Calculations on SbOI (space group P4/nmm, #129) with HSE03 yield an onset of strong absorption (10 per μm) of 2.874 eV, a reflectance at 589 nm of 27.06 %, a refractive index at 589 nm of 3.168, an extinction coefficient at 589 nm of 0.000, a refractive index at 193 nm of 1.487 and an extinction coefficient at 193 nm of 2.162.
Calculations on NbB4 (space group Immm) with PBEsol yield a density of states within about 0.2 eV of the Fermi level of 0.284 states/eV per atom, a shear modulus (Hill average) of 203.1 GPa, a Young's modulus (Hill average) of 481.6 GPa, a Poisson's ratio (Hill average) of 0.185, a longitudinal speed of sound in a polycrystal of 10.21 km/s and a transverse speed of sound in a polycrystal of 6.346 km/s.
With MS-B86bl, we obtain for ScMn2In4 (space group I4/mmm) a density of states within about 0.2 eV of the Fermi level of 0.672 states/eV per atom, a spin polarisation near the Fermi level of -18.61 % and a largest spin moment on one atom of 3.664 μB.
With r2SCAN, we obtain for Zn2Au3Nb (space group P4/mmm, #123) a formation energy of -0.21 eV/atom.
With LDA, we obtain for PbSb2O6-type SrSb2O6 a computed band gap of 2.85 eV. Measurements on it find a band gap of 5.0 eV (powder, optical).
With r2SCAN, we obtain for Cu2B2S3Se (space group Pc, #7) (+3% uniaxial strain along [100]) a lattice constant a of 5.960 Å, a lattice constant b of 7.104 Å, a lattice constant c of 5.855 Å, a density of 4.498 g/cm³, a mean distance to the nearest neighbour of 2.045 Å and a shortest distance from S to its first shell of neighbours of 1.943 Å.
With rigid-ion Morse (force field), we obtain for Zn3Mg4O7 (space group R-3m, #166) (-2% biaxial strain in the (0001) plane) a volume of 9.1 Å³/atom.
Calculations on Ta4WMo3 (space group Pmmm) with r2SCAN-L yield a density of states within about 0.4 eV of the Fermi level of 0.810 states/eV per atom.